Simulation summary

At the Stillinger-Weber (force field) level, ordered Cd₀.₅Zn₀.₅S (I4̄2d) shows a volume of 22.2 Å³ per atom.

At the hybrid DFT (HSE06) level, ScRh6As4 (P-6m2) shows a density of states within about 0.4 eV of the Fermi level of 0.388 states/eV per atom.

At the hybrid DFT (HSE06) level, Ni₅Co₂Cu₄ (Cm) shows a density of states within about 0.4 eV of the Fermi level of 0.296 states/eV per atom, a spin polarisation near the Fermi level of -26.98 % and a largest spin moment on one atom of 2.207 μB.

According to rSCAN, the WZ aluminum arsenide (112̄0) surface (6.0-Å-thick slab) has a theoretical smallest direct gap of 1.674 eV. As measured, bulk AlAs (zincblende, F-43m) has a smallest direct gap of 3.03 eV (300 K, excitonic gap, high impurity content, photoluminescence).

At the hybrid DFT (HSE06) level, ordered InP₀.₅Sb₀.₅ (P3̄m1) shows a density of states within about 0.4 eV of the Fermi level of 0.352 states/eV per atom.

At the DFT (PBEsol) level, Zr₄In₂N (I4₁/amd) shows a volume of 19.0 Å³ per atom.

At the DFT (PBEsol) level, Mg₄W₃TeO₁₆ (C2) shows a formation energy of -2.32 eV per atom.

According to optPBE-vdW, the (100) surface of CsRb4F5 (C2/m) (17.4 Å film) has an electron affinity of 1.99 eV.

At the DFT (PBEsol) level, the LaTiGe (100) surface (P4/nmm) (4.1-Å-thick slab) shows a density of states within about 0.2 eV of the Fermi level of 0.941 states/eV per atom, a spin polarisation near the Fermi level of 6.26 % and a largest spin moment on one atom of 0.746 μB.

According to MACE-MPA-0 (machine-learned potential), a neutral Ni vacancy defect (Va_Ni) in V₃Ni₄Si₄ (Immm) (33-atom supercell, referenced to the pure elements) has a formation energy of 1.42 eV.

According to DFT (PBEsol), a Tl dopant on an Al site (Tl_Al) (next to 5 Al) in BaRhAl₆ (P4/mmm) (sublattice concentration 1/24) has a density of states within about 0.4 eV of the Fermi level of 0.378 states/eV per atom.

At the mBEEF level, Mg3InO (Pm-3m) shows a volume of 16.4 Å³ per atom.

According to hybrid DFT (HSE06), a Zn dopant on an In site (Zn_In) (site 3 of 4) in ordered In₀.₈Al₀.₂P₀.₈As₀.₂ (Imm2) (sublattice concentration 1/12) (remark: doubtful: it includes the strain energy of another functional's geometry) has a substitution energy of 1.05 eV.

At the DFT (r2SCAN) level, a (110) film of RhCo (about 9 Å thick ({100} on the underlying cubic axes), with Ni for the outermost Co) (remark: doubtful) shows a work function of 4.75 eV.

According to DFT (r2SCAN), a neutral C interstitial (Cᵢ) in Hf₅Ge₃N (P6₃/mcm) (36 atoms/cell) has a largest shift of a host atom of 0.612 Å.

According to DFT (r2SCAN), foordite Nb₂SnO₆ has a volume of 13.0 Å³ per atom. Experiment gives it a volume of 12.87 Å³/atom (diffraction).